Calculated properties

compound & symmetry & case & functional & remark & formation energy [eV/atom] & measured \\
\hline
PtPdSi2 & P21/m & - & LDA & - & -0.70 & - \\
GeSiN2O & P21 & - & PBE & - & -1.05 & - \\
KAgO2 & P21/c & - & r2SCAN & doubtful: it includes the strain energy of another functional's geometry & -0.69 & - \\
TiOBr (titanium(III) oxybromide) & Pmmn & 2D slab, 1 layer & r²SCAN+rVV10 & - & -2.45 & - \\
δ′-Ti2N & I41/amd & - & PET-MAD-S 1.6 (machine-learned potential) & - & -1.48 & Ti2N (P42/mnm): formation enthalpy -397.4 kJ/mol (handbook value quoted as experimental) \\
AlAsGa$_3$InSb$_4$ & Cm & - & r²SCAN+rVV10 & doubtful: it includes the strain energy of another functional's geometry & -0.24 & - \\
AsGa$_3$P$_2$ & P3m1 & - & PBE & doubtful: it includes the strain energy of another functional's geometry & -0.34 & - \\
HfN$_2$W & P$\bar{6}$m2 & - & LDA & doubtful: it includes the strain energy of another functional's geometry & -1.32 & - \\
Sb2PS2 & C2/m & - & PBEsol & - & -0.18 & - \\
GeSe$_2$Sn & Pmc2$_1$ & 2D slab, 1 layer & LDA & doubtful: it includes the strain energy of another functional's geometry & -0.17 & - \\
KLaPdO3 & C2/m & - & revPBE & doubtful: it includes the strain energy of another functional's geometry & -1.84 & - \\
C$_2$NbTa & P$\bar{6}$m2 & - & MACE-MPA-0 (machine-learned potential) & - & -0.44 & - \\
ZrTe$_5$ (zirconium pentatelluride) & Cmcm & 2D slab, 1 layer & LDA & - & -0.46 & - \\
Suzuki-type Cl$_8$Li$_6$V & - & - & LDA & - & -1.87 & - \\
AsIn$_4$P$_3$ & Amm2 & - & PBE+D3 & doubtful: it includes the strain energy of another functional's geometry & -0.24 & - \\
CNV$_2$ & P4/mmm & - & PET-OMAD-S (machine-learned potential) & - & -0.87 & - \\
Al$_5$AsGaP$_5$ & Cm & - & LDA & doubtful: it includes the strain energy of another functional's geometry & -0.57 & - \\
SSe$_3$Sn$_2$ & P2/m & - & PET-OMAD-S (machine-learned potential) & doubtful: it includes the strain energy of another functional's geometry & -0.36 & - \\
Cu$_2$LaSi$_2$ & I4/mmm & - & PBEsol & - & -0.63 & - \\
Pt2Ga3 & P-3m1 & - & PBE & doubtful: it includes the strain energy of another functional's geometry & -0.54 & - \\
Ag$_3$Al$_4$Ni & R$\bar{3}$m & - & SevenNet-0 (machine-learned potential) & - & -0.12 & - \\
TiSiO$_4$ (titanium orthosilicate) & Cmmm & - & PBE & doubtful: it includes the strain energy of another functional's geometry & -2.76 & - \\
SeO$_3$ (selenium(VI) oxide) & Pnma & - & PBEsol & doubtful: it includes the strain energy of another functional's geometry & -0.24 & SeO3 (P-421c): formation enthalpy -163.1 kJ/mol (298.15 K, solution calorimetry) \\
MgSn3O4 & I4mm & sheet, 1 layer & vdW-DF-C09 & - & -1.55 & - \\
pyrite iridium(IV) oxide & - & - & r2SCAN & doubtful: it includes the strain energy of another functional's geometry & -0.85 & IrO2 (P42/mnm): formation enthalpy -0.83 eV/atom (298 K) \\
2H-AgCoO2 & P63/mmc & - & r2SCAN & doubtful: it includes the strain energy of another functional's geometry & -1.00 & - \\
Mo$_2$NbTaW$_2$ & Amm2 & - & SevenNet-0 (machine-learned potential) & - & -0.18 & - \\
Ba$_2$GeO$_6$Re & P$\bar{3}$m1 & - & SevenNet-0 (machine-learned potential) & - & -2.09 & - \\
In8P3NAs4 & R3m & - & PBEsol & - & -0.10 & - \\
YIn2GaN4 & Cm & - & r2SCAN & - & -0.56 & - \\
TaNbSe3 & P21/m & - & PET-MAD-S 1.6 (machine-learned potential) & - & -0.94 & - \\
Hf$_2$MgO$_6$Sr & I$\bar{4}$2m & - & r2SCAN & doubtful: it includes the strain energy of another functional's geometry & -3.48 & - \\